How well do first-principles methods describe C6H9ClN4O5 (P-1)?

### Volume
| source | value | notes |
|---|---|---|
| r2SCAN+rVV10 | 9.35 Å³/atom | calculated |
| experiment | 10.11 Å³/atom | 223 K, diffraction |